According to LAK, Ca3MgSi2 (P21/m) has a calculated least direct gap of 0.29 eV. According to HSE06, monoclinic BaY2F8 (C2/m) has a calculated least direct gap of 9.58 eV. At the HSE06 level, orthorhombic Cs2O2 (Immm) shows a calculated least direct gap of 3.09 eV, a density of 4.62 g/cm³ and an energy above competing phases of -78 meV/atom. In experiments on it, the density is 4.7 g/cm³ (orthorhombic). At the r2SCAN level, orthorhombic AgNbO3 (Pnma) shows a calculated least direct gap of 2.00 eV. In the lab, AgNbO3 (Pbcm) shows a band gap of 2.8 eV (polycrystal, UV-vis absorption). According to HSE06, NaBaBN2 (P4/nmm) has a calculated least direct gap of 2.91 eV. At the HSE06 level, orthorhombic CdInPS (Pmn21) shows a calculated least direct gap of 1.51 eV, a density of 4.71 g/cm³ and an energy above competing phases of 16 meV/atom. According to HSE06, rhombohedral Cs2LiTlF6 (R-3m) has a calculated least direct gap of 5.46 eV. According to HSE06, trigonal Ba2NiPtO6 (P-3m1) has a calculated least direct gap of 2.52 eV. According to HSE06, SrB2H6 (R3m) has a calculated least direct gap of 5.64 eV. According to r²SCAN+rVV10, RhTeCl (C2/m) has a calculated least direct gap of 1.13 eV. Measurements on it find a band gap of 0.7 eV (295 K, transmission EELS excitation onset). According to HSE06, monoclinic Rb2W4O13 (P2) has a calculated least direct gap of 3.97 eV and a calculated band gap with spin-orbit coupling of 3.28 eV. At the HSE06 level, ThOSe (P4/nmm) shows a calculated least direct gap of 1.61 eV. In the lab, ThOSe (P4/nmm) shows a band gap of 1.65 eV (single crystal, single-crystal optical absorption). At the HSE06 level, tetragonal SeBr2Cl2 (I-42m) shows a calculated least direct gap of 3.37 eV. At the r²SCAN+rVV10 level, L-SbOF shows a calculated least direct gap of 4.10 eV. At the HSE06 level, hexagonal CsCdBr3 (P63/mmc) shows a calculated least direct gap of 4.12 eV. When CsCdBr3 (P63/mmc) is measured, the optical gap is 4.1 eV (experimental value quoted from earlier work). According to HSE06, K3SbSeS3 (R3c) has a calculated least direct gap of 3.12 eV. According to HSE06+D3, monoclinic AgHg4Te4I (Cm) has a calculated least direct gap of 0.77 eV, a density of 7.75 g/cm³ and an energy above competing phases of 50 meV/atom. At the HSE06 level, orthorhombic LiBi3O4Cl2 (Amm2) shows a calculated least direct gap of 3.96 eV and a calculated band gap with spin-orbit coupling of 3.25 eV. At the HSE06 level, trigonal LiIrS2 (P-3m1) shows a calculated least direct gap of 2.36 eV. At the HSE06 level, TlInS2-III shows a calculated least direct gap of 1.98 eV. In experiments on TlInS2 (layered, C2/c), the smallest direct gap is 2.58 eV (10 K, absorption and reflection spectroscopy). At the HSE06 level, tetragonal CeSiO4 (I41/amd) shows a calculated least direct gap of 3.29 eV. According to HSE06, monoclinic LaIO4 (Pc) has a calculated least direct gap of 3.40 eV and a calculated band gap with spin-orbit coupling of 3.27 eV. According to HSE06, orthorhombic Zn2GeO4 (Pbam) has a calculated least direct gap of 3.49 eV. Experimentally, Zn2GeO4 (R-3) has a band gap of 4.68 eV. According to HSE06, B1 CsCl has a calculated least direct gap of 6.31 eV. In experiments on CsCl (Pm-3m), the band gap is 8.3 eV. At the HSE06 level, tetragonal CsSn2I4Cl (I4/mcm) shows a calculated least direct gap of 3.01 eV. According to HSE06, MgIn2O4 (Imma) has a calculated least direct gap of 2.97 eV. According to HSE06, orthorhombic CdBr2 (Pnnm) has a calculated least direct gap of 3.20 eV. Experimentally, CdBr2 (R-3m) has a band gap of 4.47 eV. According to r2SCAN, rhombohedral RbGeF3 (R3m) has a calculated least direct gap of 5.35 eV. At the HSE06 level, RbCaHF2 (P4/mmm) shows a calculated least direct gap of 6.14 eV. According to HSE06, Sr2CaPbO4 (Fmm2) has a calculated least direct gap of 3.35 eV. At the HSE06 level, rhombohedral K4CdBi2 (R-3m) shows a calculated least direct gap of 0.95 eV. At the HSE06 level, K2CoCuH6 (I4/mmm) shows a calculated least direct gap of 2.88 eV.